DFT results

## Fe₂Pt₇ (space group P6̄2m)
DFT-PBEsol results
volume per atom: 15 Å^3/atom

## Ba₂CdO₆U (space group Fm3̄m)
DFT-PBEsol results
volume per atom: 16 Å^3/atom

## Al₂OTi₆ (space group P3̄m1)
vdW-DF-cx results
volume per atom: 15 Å^3/atom

## ZnAl2SiN4 (space group I-42m)
DFT (r2SCAN) results
volume per atom: 10 Å^3/atom

## FeNi₂Ta (space group Amm2)
DFT (r2SCAN) results
volume per atom: 12 Å^3/atom

## Pb₂Si₃Sn₅ (space group Imm2)
MACE-MPA-0 (machine-learned potential) results
remark: doubtful: it relaxed to a cell whose proportions differ from the given one's by over 8%
volume per atom: 32 Å^3/atom

## C₇Si₅Ta₂ (space group R3m)
PET-OMat-S (machine-learned potential) results
volume per atom: 12 Å^3/atom

## C₁₄H₁₄N₄O₄ (space group P1̄)
SevenNet-l3i5+D3(BJ) (machine-learned potential) results
remark: doubtful: it relaxed to a cell whose proportions differ from the given one's by over 8%
volume per atom: 9 Å^3/atom
experiment: volume = 9.93 Å³/atom (298 K, diffraction)

## body-centered cubic zirconium
PET-OMat-S (machine-learned potential) results
volume per atom: 23 Å^3/atom
experiment: volume = 23.72 Å³/atom (diffraction)

## NiMoF6 (space group R-3)
hybrid DFT (HSE06) results
volume per atom: 14 Å^3/atom

## Al6Se5S (space group P3m1), at 2 GPa
PET-OMat-S+D3(BJ) (machine-learned potential) results
volume per atom: 23 Å^3/atom

## carbon dioxide (space group R3̄c), at 2 GPa
DFT (LDA) results
volume per atom: 11 Å^3/atom
experiment: CO2 (Pa-3) at ambient pressure: volume = 14.82 Å³/atom (150 K, diffraction)

## Au₄GaNi (space group Cmmm)
DFT (r2SCAN) results
volume per atom: 16 Å^3/atom

## AgZnZr (space group P6̄2m)
DFT-PBEsol results
volume per atom: 18 Å^3/atom

## Al₅CoNiTi₄ (space group Pm)
DFT (r2SCAN) results
volume per atom: 15 Å^3/atom

## BaPdSb₂ (space group Cmcm)
HISS results
volume per atom: 28 Å^3/atom

## Cu₆InPt (space group P6̄m2)
PET-OMat-S (machine-learned potential) results
volume per atom: 13 Å^3/atom

## Ga2TeSe (space group P-6m2), P-6m2 order with 33% unlike pairs
HSE06+D3 results
volume per atom: 28 Å^3/atom

## Sr3HfTiO7 (space group I4mm)
MACE-MPA-0+D3(BJ) (machine-learned potential) results
volume per atom: 14 Å^3/atom

## HfZr2Ru4Ge2Si2 (space group Immm)
DFT (r2SCAN) results
volume per atom: 16 Å^3/atom

## Pt₃Se₈Ta (space group C2/m), at 6 GPa
r²SCAN+D3(BJ) results
volume per atom: 20 Å^3/atom

## C₉H₅N (space group P1̄), -0.75% biaxial strain in the (001) plane
r²SCAN+D3(BJ) results
volume per atom: 11 Å^3/atom
experiment: unstrained C9H5N (P-1): volume = 11.57 Å³/atom (173 K, diffraction)

## Cu₆Ni₂Ta (space group C2/m)
DFT (r2SCAN) results
volume per atom: 12 Å^3/atom

## GeSi₇ (space group R3̄m), +2.4% biaxial strain in the (0001) plane
DFT (LDA) results
volume per atom: 22 Å^3/atom